Q: What does PET-OMAD-S (machine-learned potential) give for NaAlTe2 (I4/mcm, tetragonal) (biaxial ε_∥ = -1.5%, (001) plane)?
A: The energy relative to the unstrained cell is 1.389 meV/atom and the mean in-plane stress, positive in tension is -0.641 GPa.

Q: What does PBE+D3(BJ) give for 1T-VS2 (same cell size and shape as PtS2)?
A: The mean distance to the nearest neighbour is 2.406 Å and the mean distance from the V site to its 6 nearest neighbours is 2.406 Å.

Task: estimate the MACE-MPA-0 (machine-learned potential) result for MoSi2-type TaNi2 (biaxial ε_∥ = +1.5%, (100) plane) (remark: without LO-TO splitting).
Answer: highest zone-center phonon 205 cm-1

Task: estimate the DFT (PBEsol) result for B3NAs2 (Imm2).
Answer: volume 11 Å³/atom

Task: estimate the PW91 result for Co2RuAl (Fm-3m, cubic) (same cell size and shape as Co2FeAl).
Answer: magnetic moment 0.9 μB/atom

Q: What does MACE-MPA-0 (machine-learned potential) give for Ti2MoFe (P2/m, monoclinic)?
A: The shear modulus (Hill average) is 64.01 GPa, the Young's modulus (Hill average) is 172.0 GPa, the Poisson's ratio (Hill average) is 0.344, the longitudinal speed of sound in a polycrystal is 6.212 km/s, the transverse speed of sound in a polycrystal is 3.033 km/s and the elastic Debye temperature is 413.4 K.

Task: estimate the RPBE result for PbAl2HfO6 (P4/mmm, tetragonal) (6 GPa).
Answer: volume 10 Å³/atom

Task: estimate the PBE+D3(BJ) result for LuTlPI (R3m) (-2.4% biaxial strain in the (0001) plane).
Answer: lattice constant a 3.945 Å, lattice constant c 25.86 Å, density 7.678 g/cm³, mean distance to the nearest neighbour 2.832 Å, shortest distance from Lu to its first shell of neighbours 2.645 Å and longest distance from Lu to its first shell of neighbours 2.645 Å

Q: What does revPBE give for L12 PdCu3 (Pm-3m) (-4.5% biaxial strain in the (001) plane, other dimensions held)?
A: The density of states within about 0.2 eV of the Fermi level is 0.339 states/eV per atom and the mean Fermi velocity is 7.491 10⁵ m/s.

As measured, ZrS2 (1T octahedral layered, P-3m1) has a band gap of 1.68 eV.
Task: estimate the DFT (r2SCAN) result for ZrS2 (P2_1/c, monoclinic).
Answer: calculated band gap 1.0 eV

Task: estimate the PW91 result for AgGaOS (Pmm2, orthorhombic) (biaxial ε_∥ = -3.6%, (010) plane).
Answer: density of states within about 0.2 eV of the Fermi level 0.142 states/eV per atom, energy relative to the unstrained cell 21.68 meV/atom and mean in-plane stress, positive in tension -5.347 GPa

Q: What does PET-MAD-S 1.6 (machine-learned potential) give for wurtzite GaSb (relaxed from Cmc2_1)?
A: The energy relative to the Pm-3m structure is -501.3 meV/atom.

Q: What does PBE+U give for KFe2F6 (C2/c, monoclinic)?
A: The magnetic moment is 0.0 μB/atom.

Q: What does EAM (force field) give for Fe3Co2Ni (P4/mmm) (+0.5% biaxial strain in the (100) plane)?
A: The energy relative to the unstrained cell is 0.181 meV/atom and the mean in-plane stress, positive in tension is 0.502 GPa.

Task: estimate the r²SCAN+rVV10 result for InGa2AlSb4 (R3m) (remark: doubtful: the gap is so narrow that the bands may be inverted).
Answer: hole mass (harmonic mean over directions) 0.062 m_e

Q: What does PET-OMat-S (machine-learned potential) give for GeSn2N4 (P21/m)?
A: The lowest optical phonon at the zone centre (negative if imaginary) is -99.53 cm⁻¹.